Calculated properties

- Bi3SbO7 (P-1): DFT (PBE) average volume per atom 15.5 Å3/atom; vs experiment: volume 14.88 Å³/atom (diffraction)
- Sn3GeSi2N8 (Pm), at 6 GPa: DFT (r2SCAN) cell parameter along the b axis 3.136 Å, mean nearest-neighbour (NN) spacing 1.827 Å, longest Si bond length in the first coordination shell 1.811 Å
- HfZr3O8 (I-42m), +0.8% biaxial strain in the (110) plane: DFT (PBE) (remark: doubtful) direction-averaged hole mass mh (harmonic mean) 1.293 m₀
- SiPb (I-4m2): SevenNet-l3i5 (machine-learned potential) average volume per atom 25.6 Å3/atom
- Ag2AuSn (P3m1), at 8 GPa: DFT (PBEsol) density of electronic states g(E) within roughly 0.4 eV on either side of the Fermi level 0.297 states/eV per atom
- Ga7AlP2As6 (R3): hybrid DFT (HSE06) theoretical direct gap Eg,dir 0.304 eV
- ordered Sn0.5Ge0.5O2 (P2/c), -2.4% biaxial strain in the (100) plane: DFT (r2SCAN) longest O bond length in the first coordination shell 2.122 Å, (100) out-of-plane strain 2.350 %
- ordered In0.75Ga0.25As (R3m): DFT (PBEsol) average volume per atom 26.8 Å3/atom
- Ru2Ni (C2/m), -1.5% biaxial strain in the (001) plane: DFT (PBE) density of electronic states g(E) within roughly 0.2 eV on either side of the Fermi level 1.151 states/eV per atom
- TiSi3O8 (R-3m): DFT-LDA electron effective mass 3.71 m₀
- MnFe2Ni9 (P-3m1): DFT (PBEsol) formation enthalpy -0.09 eV/atom
- CsCl-type YAu: DFT (PBE) average volume per atom 23.4 Å3/atom; vs experiment: volume 22.54 Å³/atom (diffraction)